Calculated properties

Ta2TiNb3 (R-3m), on the lattice of Ta2Nb3V by WC -> average DOS within approximately ±0.2 eV of the Fermi level 1.215 states/eV per atom
Ge3SiO8 (Pmmm) by PET-OMAD-S (machine-learned potential) -> bulk modulus B 238 GPa
orthorhombic PRhZr2 (Amm2) by PET-OMat-S (machine-learned potential) -> lowest zone-center optical phonon frequency (negative if imaginary) 123.1 cm⁻¹
orthorhombic ordered BeSe0.5S0.5 (Cmmm) by PET-OMAD-S (machine-learned potential) -> volume per atom 16.2 Å^3/atom
tetragonal Al5CdPt (P4/mmm) by MACE-MPA-0 (machine-learned potential) (remark: without LO-TO splitting) -> highest phonon wavenumber at q = 0 (without LO–TO splitting) 287 cm⁻¹
tetragonal ordered MgS0.4Te0.6 (I-4m2), [110], [001] shear strain component = +3.6% by r2SCAN+D3(BJ) -> calculated direct band gap 2.956 eV
tetragonal GaNbSc (P4/nmm) by LDA (remark: doubtful: it includes the strain energy of another functional's geometry) -> ΔH_f -0.43 eV per atom
rhombohedral Au3GeSr2 (R-3m) by PBEsol -> lowest zone-center optical phonon frequency (negative if imaginary) 44.83 cm⁻¹
WC-type BRu by SG4 -> average DOS within approximately ±0.2 eV of the Fermi level 0.267 states/eV per atom, mean Fermi speed 6.744 10⁵ m/s
tetragonal BaGa2GeMn (P4/mmm), (100) plane strained biaxially by +2.4%, remaining dimensions unchanged by MACE-MPA-0 (machine-learned potential) -> lowest zone-center optical phonon frequency (negative if imaginary) 45.86 cm⁻¹
hcp Fe (P63/mmc), +0.75% biaxial strain in the (11-20) plane by r2SCAN -> lowest zone-center optical phonon frequency (negative if imaginary) 239.2 cm⁻¹
monoclinic Cd2HgSe3 (Cc) by BEEF-vdW -> volume per atom 31.0 Å^3/atom
rhombohedral La2O3 (R-3) by PET-MAD-S 1.6 (machine-learned potential) -> volume per atom 18.8 Å^3/atom [lab value: La2O3 (Ia-3): volume = 18.62 Å³/atom (diffraction)]
rhombohedral Cl6HgSn (R-3) by RS-DDH -> calculated direct band gap 3.302 eV
GaN, [0001], [1-100] shear strain component = +3% by PBEsol -> strain energy 2.939 meV per atom, σ_shear 2.762 GPa
trigonal BaCa2P2 (P-3m1), uniaxial strain ε = +3% along [11-20] by r2SCANh -> volume per atom 31.2 Å^3/atom
monoclinic Cl2GaO2Tl (C2/c) by rVV10 -> effective mass of electrons 0.23 m_0
K3Sc3TeSe5 (Cm) by HSE06 -> longitudinal sound speed in the polycrystalline material 4.369 km s⁻¹, transverse wave speed c_T in a polycrystalline solid 2.563 km s⁻¹, Debye temperature Θ_D from the average sound velocity 281.2 K
trigonal As2BaO8Zr (P-3m1) by SevenNet-l3i5 (machine-learned potential) -> bulk modulus B 56 GPa
orthorhombic Cd2O4Sn, [001], [010] shear strain component = +1.2% by CHGNet 0.3.0+D3(BJ) (machine-learned potential) -> strain energy 0.253 meV per atom, σ_shear 0.506 GPa
tetragonal NbSnZr (I4/mmm) by r2SCAN+SOC -> volume per atom 21.3 Å^3/atom
hexagonal Na3P2SbSr3 (P-62m) by r2SCAN -> effective mass of electrons 0.25 m_0
cubic MoNi4Pd (F-43m) by PBEsol -> ΔH_f -0.09 eV per atom
rhombohedral SnTe (R-3m) by optB88-vdW -> calculated bandgap energy 0.00 eV [lab value: SnTe (Fm-3m): band gap = 0.2 eV]
tetragonal Ag3CaSi (I4mm) by LDA -> calculated bandgap energy 0.00 eV
trigonal CaSn2Te3 (P-3m1) by HSE06 -> volume per atom 32.6 Å^3/atom
tetragonal Ga2Ge2La (I4/mmm) by PBEsol -> lowest zone-center optical phonon frequency (negative if imaginary) 58.26 cm⁻¹
triclinic ordered MoOI0.5Br1.5 (P1) by optB88-vdW (remark: doubtful) -> average DOS within approximately ±0.2 eV of the Fermi level 0.480 states/eV per atom, largest on-site spin moment 0.905 μ_B
trigonal LiS2Y (P-3m1) by PBEsol -> elastic stiffness constant C13 9.11 GPa, elastic stiffness constant C33 93.94 GPa, elastic stiffness constant C44 15.39 GPa, isotropic Poisson ratio (VRH) 0.254, longitudinal sound speed in the polycrystalline material 5.060 km s⁻¹, transverse wave speed c_T in a polycrystalline solid 2.907 km s⁻¹
ScHfTi2N4 (P2/m) by r2SCAN -> volume per atom 10.4 Å^3/atom
trigonal AlGa2N3 (P3m1), uniaxial strain ε = +1.5% along [0001] by r2SCAN -> lowest zone-center optical phonon frequency (negative if imaginary) 129.6 cm⁻¹, κ_l,avg (300 K) 131.5 W/mK, lattice thermal conductivity κ_⊥ (normal to c) at 300 K 148.8 W/mK, κ_ph ∥ c at 300 K 97.03 W/mK, direction-averaged lattice contribution to the thermal conductivity at 300 K with every element isotopically pure 146.0 W/mK
tetragonal CoTi5 (P4/mmm) by PET-OMat-S (machine-learned potential) -> volume per atom 15.8 Å^3/atom